According to PBEsol, orthorhombic TiNb<sub>2</sub>Si<sub>6</sub> in C222 has a lowest optical phonon at the zone centre (negative if imaginary) of 128.8 cm⁻¹.
According to LDA, ZnCu3S4 in P-43m has a formation energy of -0.36 eV per atom.
At the r²SCAN level, the (010) surface plane of monoclinic SrZrPdTe<sub>3</sub> in P2<sub>1</sub>/m (8.2 Å film) shows a mean distance to the nearest neighbour of 2.770 Å, a distance between the film's outermost nuclei of 7.905 Å and a shortest distance between two atoms of 2.624 Å.
According to HSE12, the (110) surface plane of monoclinic Ba<sub>4</sub>SbBr<sub>5</sub> in C2/m (9.5 Å film) has a computed band gap of 2.42 eV.
At the PBEsol level, a neutral Sc vacancy in ScGa2AlN4 in Cmmm (32-atom cell) shows a computed widest gap near the Fermi level of 0.411 eV and a computed gap between filled and empty levels of 0.000 eV.
According to HSE06, a neutral Fe<sub>Nb</sub> center in tetragonal barium ferroniobate in P4/mmm (40-atom cell) (remark: not the ground state) has a density of states within about 0.4 eV of the Fermi level of 0.003 states/eV per atom, a net spin moment of the cell of 23 μB and a largest spin moment on one atom of 4.199 μB.
According to HSE06, a Fe<sub>Cu</sub> center in tetragonal CuIn<sub>5</sub> in I4/mcm (1 in 4) (remark: doubtful) has a density of states within about 0.4 eV of the Fermi level of 0.286 states/eV per atom.
At the PBEsol level, a (110) film of Ti3WIr2 (about 9 Å thick ({110} on the underlying cubic axes), with Rh for the outermost Ir) shows a density of states within about 0.2 eV of the Fermi level of 0.979 states/eV per atom.
According to HSE06, a neutral V<sub>Pd</sub> center in tetragonal Zr<sub>4</sub>CoPd in P4/mcc (24-atom cell, from the pure elements) (remark: doubtful: it includes the strain energy of another functional's geometry) has a formation energy of 2.76 eV.
According to optPBE-vdW, monoclinic aluminum(III) oxide in C2/c has a computed band gap of 4.83 eV. When Al2O3 (phase not stated) is measured, the band gap is 8.8 eV (approximate).
According to PET-MAD-S 1.6 (machine-learned potential), cubic FrKScAgCl<sub>6</sub> in F-43m has a shear modulus (Hill average) of 13.49 GPa, a Young's modulus (Hill average) of 35.42 GPa, a highest zone-centre vibration of the computed cell of 292.1 cm⁻¹, a Poisson's ratio (Hill average) of 0.313, a longitudinal speed of sound in a polycrystal of 3.661 km/s and a transverse speed of sound in a polycrystal of 1.910 km/s.
At the LDA level, tetragonal scheelite bismuth vanadium tetraoxide in I4<sub>1</sub>/a shows a formation energy of -2.30 eV per atom.
According to r2SCAN+rVV10, a Sb<sub>Se</sub> center (site 2 of 3) in monoclinic TiMo<sub>3</sub>S<sub>5</sub>Se<sub>3</sub> in Cm (1 in 6) has a lattice constant a of 25.49 Å, a lattice constant b of 3.267 Å, a lattice constant c of 5.698 Å, a mean distance from the doped site to its 3 nearest neighbours of 2.778 Å and a change in volume per atom of 0.480 %.
According to PBEsol, a neutral Ga<sub>As</sub> center (site 2 of 6) in triclinic In<sub>3</sub>Ga<sub>4</sub>PAs<sub>6</sub> in P1 (28-atom cell) has a computed gap between filled and empty levels of 0.000 eV.
At the PET-OMat-S (machine-learned potential) level, a neutral V<sub>Ca</sub> center in monoclinic Ca<sub>2</sub>YCu<sub>9</sub> in C2/m (36-atom cell, from the pure elements) shows a formation energy of 1.00 eV.
At the r²SCAN level, a P<sub>Se</sub> center in CdI2-type stannic selenide (1 in 18) shows a computed widest gap near the Fermi level of 0.609 eV and a computed gap between filled and empty levels of 0.000 eV. In the lab, undoped SnSe2 (P-3m1) shows a band gap of 1.2 eV (300 K, optical absorption).
At the LDA level, Sn substituting for Si in Zr2Si in I4/mcm (1 in 8) shows a density of states within about 0.4 eV of the Fermi level of 0.628 states/eV per atom.
According to PET-OMat-S (machine-learned potential), La3Pd in Cmcm has a volume of 31.7 Å³ per atom.
At the HSE06 level, tetragonal Ag<sub>6</sub>GaAl in P4/mmm shows a density of states within about 0.4 eV of the Fermi level of 0.251 states/eV per atom.
According to OFR2, a neutral V<sub>Sb</sub> center (8-fold site) in tetragonal SrZnSb<sub>2</sub> in P4/nmm (32-atom cell) has a density of states within about 0.4 eV of the Fermi level of 0.257 states/eV per atom.
According to SG4, Zn substituting for Ge in TaGe2 in P3212 (1 in 18) (remark: doubtful: the average over energy may be far from the value at the Fermi level itself, and can even change the other way) has a density of states within about 0.4 eV of the Fermi level of 0.304 states/eV per atom.
According to PET-OMat-S+D3(BJ) (machine-learned potential), trigonal In<sub>5</sub>Ga<sub>3</sub>Se<sub>5</sub>S<sub>3</sub> in P3m1 has a formation energy of -0.53 eV per atom.
According to PBEsol, the (11-20) surface of CdZn3Se2Te2 in P3m1 (6.3 Å film) has a computed smallest direct gap of 1.971 eV.
At the EV93 level, the (11-20) surface plane of rhombohedral ZnSnSbBi in R3m (9.1 Å film) shows a density of states within about 0.2 eV of the Fermi level of 0.103 states/eV per atom.
At the HISS level, a Hf<sub>Pd</sub> center in B2 PdAl (1 in 16) shows a density of states within about 0.4 eV of the Fermi level of 0.321 states/eV per atom.
At the LDA level, a (11-20)-oriented slab of Y<sub>2</sub>AsSb (about 8 Å thick (on the ordered crystal's own axes)) shows a work function of 3.98 eV.
At the HSE06 level, a neutral Nb<sub>Mo</sub> center (next to 6 Se) in a sheet of NbMo<sub>4</sub>SSe<sub>9</sub> (30-atom cell) shows a density of states within about 0.4 eV of the Fermi level of 0.339 states/eV per atom.
According to r²SCAN, the (11-20) surface plane of trigonal V<sub>2</sub>PdAgS<sub>4</sub> in P-3m1 (6.2 Å film) has a computed band gap of 0.00 eV.
At the LDA level, InPS2Se2 in C2 (remark: doubtful: it includes the strain energy of another functional's geometry) shows a formation energy of -0.35 eV per atom.
At the HSE06 level, Ti<sub>2</sub>GaC MAX phase shows a computed band gap of 0.00 eV.
At the r²SCAN level, the (010) surface plane of orthorhombic TiNbRu<sub>3</sub>Al in Amm2 (4.3 Å film) shows a mean distance to the nearest neighbour of 2.552 Å, a distance between the film's outermost nuclei of 2.200 Å and a shortest distance between two atoms of 2.509 Å.
At the HSE06 level, MgIn4GaO8 in R3m shows a density of states within about 0.4 eV of the Fermi level of 0.079 states/eV per atom.